With GGA-PBEsol, we obtain for Cd2AlIn3O8 (R-3m, No. 166) (remark: doubtful) a static relative permittivity of 11.3.
Calculations on Al3GaSi2O10 (Pnn2) with r²SCAN yield a static relative permittivity of 7.7.
Calculations on K2AuCuS2 (C2/m, No. 12) with r2SCAN+D3(BJ) yield a static relative permittivity of 8.1.
Calculations on SrCoO6Cl (P312, No. 149) with GGA-PBEsol (remark: doubtful) yield a static relative permittivity of 13.1.
With GGA-PBEsol, we obtain for Al3PAs2 (Imm2, No. 44) a static relative permittivity of 11.2.
Calculations on YGaAl2N4 (Pmm2) (+1.2% uniaxial strain along [010]) with r²SCAN yield a static relative permittivity of 10.6.
With r²SCAN, we obtain for Na2SnTeO6 (R3, No. 146) (+1% uniaxial strain along [0001]) a static relative permittivity of 7.5.
Calculations on scheelite-type yttrium orthovanadate (-1% biaxial strain in the (100) plane) with GGA-PBEsol yield a static relative permittivity of 16.4. Experimentally, unstrained YVO4 (I41/amd) has a static permittivity of 11.03 (polycrystal, microwave TE01δ resonator).
Calculations on hafnium oxide (HfO2) (Pmn21, No. 31) (+1.12% shear strain between [100] and [010]) with r²SCAN yield a static relative permittivity of 20.5. Measurements on unstrained HfO2 (phase not stated) find a static permittivity of 24.
Calculations on SrLaNO (R3m, No. 160) with GGA-PBEsol yield a static relative permittivity of 42.6.
Calculations on MgCd3SeTe3 (Cm, No. 8) with GGA-PBEsol (remark: doubtful) yield a static relative permittivity of 10.5.
With GGA-PBEsol, we obtain for yttrium oxyfluoride (YOF) (P4/nmm, No. 129) a static relative permittivity of 23.1.
With GGA-PBEsol, we obtain for CsPSSe2 (Immm, No. 71) (remark: doubtful) a static relative permittivity of 6.8.
Calculations on Mg2SO (Cmmm) (+1.8% shear strain between [010] and [100]) with r²SCAN yield a static relative permittivity of 6.5.
With r2SCAN+D4, we obtain for rock-salt CaO (Fm-3m) a static relative permittivity of 13.8. Experiment gives it a static permittivity of 11.8 (283 K, dielectric measurement at 2 MHz).
With GGA-PBEsol, we obtain for MgP2 (Pna21, No. 33) a static relative permittivity of 9.7.